First-principles data

| Compound | Symmetry | Case | experimental value | Method | Remark | Result |
|---|---|---|---|---|---|---|
| BaHf(BO3)2 | R-3c | - | - | DFT (r2SCAN) | - | density ρ 5.53 g/cm3; energy relative to competing phases -40 meV atom⁻¹; cohesive energy E_c 6.99 eV/atom |
| germanium (dopant: gallium, concentration: 10^20.07 atoms/cm³, growth temperature: 800 °C) | - | - | - | VASP (PBEsol) | an upper limit | log₁₀ of the concentration of compensating charges in cm⁻³ 12 |
| scheelite-type BaMoO4 | I41/a | - | density 4.975 g/cm³ (scheelite) | DFT (r2SCAN) | - | density ρ 4.91 g/cm3; energy relative to competing phases -116 meV atom⁻¹; cohesive energy E_c 5.93 eV/atom |
| Rb2BaO2 | P-3m1 | - | - | r2SCAN+rVV10 | - | density ρ 4.67 g/cm3; energy relative to competing phases 48 meV atom⁻¹; cohesive energy E_c 3.68 eV/atom |
| rutile-type chromium dioxide | - | - | bulk modulus 235 GPa (powder, high-pressure X-ray diffraction) | DFT (r2SCAN) | - | incompressibility 255 GPa |
| SiMe(iPr)(NMe2)2, 240 °C | - | - | - | Our DFT code (PBE-D3) | - | E_TS on oxide 0.26 eV; reaction energy on the oxide surface -0.71 eV; log₁₀ of the selectivity S for oxide 7.95 |
| Ga2Ti4N3 | R-3m | - | - | a learned potential, which relaxed it where DFT didn't | - | volume V from ML-potential-only geometry optimization 11.97 Å^3/atom; formation energy E_f from a purely MLIP-based relaxation -1.329 eV/atom; MLIP E_hull (MLIP-relaxed structure) 39 meV atom⁻¹ |
| HF with O=C(O)CCl at 170 °C and 20000 Pa | - | - | - | B3LYP-D3(BJ) saddle energies with OrbMol vibrations in Eyring rates | the pressure is the additive's, beside 1,000 Pa of HF | additive's share of the nitride etching rate 0.99; log10 of the nitride removal rate by etching (nm/min) -0.90; log₁₀ of the selectivity S for nitride 6.31 |
| Be4GaAsTe4 | Imm2 | (0 1 0) facet | - | DD-RSH-CAM, with the vacuum from r2SCAN+rVV10 | - | ionization energy (IE) calculated with the DD-RSH-CAM hybrid functional 5.57 eV; DD-RSH-CAM electron affinity 2.99 eV |
| niobium dioxide chloride | P4/nmm | - | - | r2SCAN+D4 | - | theoretical direct band gap 1.51 eV |
| Ba3Ta5N10 | C2/m | - | - | DFT (PBE) | - | density ρ 8.72 g/cm3; cohesive energy E_c 6.54 eV/atom; total DOS at the Fermi energy 0.24 per eV per atom |
| CsZr2Te3 | P-6m2 | - | - | a learned potential | - | relative energy of the lowest competing CSP structure (this crystal = 0, both MLIP-relaxed) -31 meV atom⁻¹ |
| Rh5AuAl4 | P4/mmm | - | - | DFT (r2SCAN) | - | density ρ 9.92 g/cm3; cohesive energy E_c 5.41 eV/atom; total DOS at the Fermi energy 0.309 per eV per atom |
| KLa3Sb2 | P4/nmm | (0 0 1) facet | - | DFT (PBE) | - | specific surface energy 0.12 J m⁻² |
| BaMg2(SO4)3 | R-3c | (10-14) facet | - | DFT (r2SCAN) | - | specific surface energy 0.43 J m⁻² |
| Zn4P6N12Te | I-43m | - | - | DFT (r2SCAN) | - | theoretical E_g 5.00 eV |
| Lu3InSe6 | C2/m | - | - | r2SCAN+rVV10 | - | density ρ 7.02 g/cm3; energy relative to competing phases 69 meV atom⁻¹; cohesive energy E_c 4.93 eV/atom |
| AuPbGe | P6_3mc | - | - | r2SCAN+rVV10 | - | density ρ 11.25 g/cm3; cohesive energy E_c 3.60 eV/atom; total DOS at the Fermi energy 0.517 per eV per atom |
| LiBr·H2O | Amm2 | - | LiBr(H2O) (phase not stated): formation enthalpy -662.3 kJ/mol (298.15 K) | DFT (r2SCAN) | - | heat of formation -1.29 eV/atom |
| ZSM-22-type SiO2 (TON) with 3 CH2 linkages | - | - | - | PBE perturbation theory for the electronic part and Born charges, with r2SCAN-D4 force constants | - | ε_static 3.63 |
| KPrTe2 | R-3m | - | - | r2SCAN+rVV10 | 4f moments left out | net magnetization 0.00 μ_B/atom |
| Si, doped with 10^19 cm⁻³ Al, grown at 1100 °C | - | - | - | Our DFT code (r2SCAN) | an upper limit | log₁₀ of the concentration of compensating charges in cm⁻³ 12 |
| Ag2ZnCl4 | Fd-3m | - | - | PBEsol, Reuss's bound at 300 K | - | B_R (300 K, PBEsol) 47 GPa |
| ReSbO6 | R-3 | start: HSE06 | - | GW (G0W0@HSE06) | - | theoretical E_g 3.37 eV |
| FeOCl | P-3m1 | - | - | r2SCAN+rVV10 | - | maximum atomic magnetic moment μ_max 3.63 μ_B; magnetization 0.00 T; energy change from FM to the most stable non-FM ordering -198.8 meV per magnetic atom |
| CaSn(BO3)2 | R-3 | - | volume 10.96 Å³/atom (diffraction) | r2SCAN+rVV10 | - | V/N 10.9 Å^3/atom |
| ScGa3O6 | R3 | - | - | DFT (r2SCAN) | - | net magnetization 0.00 μ_B/atom |
| CdAu2I4 | I4_1/a | - | - | r2SCAN+rVV10 | - | V/N 36.9 Å^3/atom |
| Ba2ThN2 | P-3m1 | - | - | r2SCAN+rVV10 | - | heat of formation -1.12 eV/atom |
| Σ5(310) symmetric tilt grain boundary of Cu doped with Y | - | - | - | VASP (PBEsol) | - | work of separation (WoS) 3.32 J m⁻²; solute segregation energy -2.13 eV per solute; embrittling energy -0.547 eV per solute; segregation energy of the most weakly bound solute -2.13 eV |
| NaTaF6 | R-3 | - | - | r2SCAN+rVV10 | - | theoretical E_g 7.22 eV |
| RbSbO2 | C2/c | - | - | r2SCAN+rVV10 | - | net magnetization 0.00 μ_B/atom |